Simulation summary

B19 IrW (space group Pmma) by PET-OMat-S (machine-learned potential) (remark: without LO-TO splitting) -> ω$_{max}$(Γ) 176 cm-1
alpha-BeO, +1.8% shear strain between [0001] and [1-100] by PBEsol -> energy relative to the unstrained structure 0.959 meV/atom, τ 2.463 GPa
Mo$_{2}$SrSiGeC (space group P4mm) by rev-vdW-DF2 -> density of electronic states g(E) within roughly 0.4 eV on either side of the Fermi level 0.476 states/eV per atom
WNbSeTe$_{3}$ (space group P3m1) by HSE06 (remark: doubtful: it includes the strain energy of another functional's geometry) -> formation energy -0.44 eV/atom
Y$_{2}$GeS (space group R$\bar{3}$m) by r²SCAN -> unit cell dimension a 4.056 angstrom, unit cell dimension c 19.90 angstrom, crystal density 4.963 g/cc, average nearest-neighbor distance ⟨d$_{NN}$⟩ 2.862 angstrom, mean separation ⟨d⟩ between sulfur and its 6 closest neighbors 2.885 angstrom
V$_{2}$NbHfC$_{4}$ (space group P2/m) by r²SCAN -> volume per atom 10.4 Å3/atom
ZnAu$_{2}$SiSe$_{2}$Te$_{2}$ (space group C2) by PBEsol+D3 -> theoretical energy gap 1.22 eV
CuSiO$_{3}$ (space group Pmma), +1% biaxial strain in the (001) plane by HSE06+D3(BJ) (remark: not the ground state) -> theoretical energy gap 3.86 eV [lab value: unstrained CuSiO3 (dehydrated dioptase, R-3): band gap = 3.52 eV (powder, 300 K, UV-VIS reflectance)]
ZnCdMgSe$_{3}$ (space group P1) by PBEsol -> electron band mass 0.12 mₑ
K$_{2}$CsAs (space group Fm$\bar{3}$m) by HSE06 -> volume per atom 36.1 Å3/atom
Mg$_{3}$BN$_{3}$ (space group P6$_{3}$/mmc), +1.5% biaxial strain in the (0001) plane, other dimensions held by r²SCANh -> theoretical energy gap 2.38 eV
Sn$_{4}$S$_{5}$O (space group Cm) by r²SCAN+rVV10 (remark: doubtful: the cell and its end members may not have kept one structure) -> mixing enthalpy with respect to C2/m Sn$_{2}$O$_{3}$ and C2/m Sn$_{2}$S$_{3}$ 51.68 meV/atom
ZnCa$_{3}$O (space group Pm$\bar{3}$m) by HSE06 -> density of electronic states g(E) within roughly 0.2 eV on either side of the Fermi level 0.440 states/eV per atom
Rb2AuF5 (space group P4/mmm), on the lattice of Rb2CuF5 by PBEsol -> density of electronic states g(E) within roughly 0.2 eV on either side of the Fermi level 0.590 states/eV per atom
BeRbBr$_{2}$Cl (space group Cmc2$_{1}$) by r²SCAN -> formation energy -1.75 eV/atom
PbSrO$_{2}$ (space group Pmc2$_{1}$) by LDA -> volume per atom 16.7 Å3/atom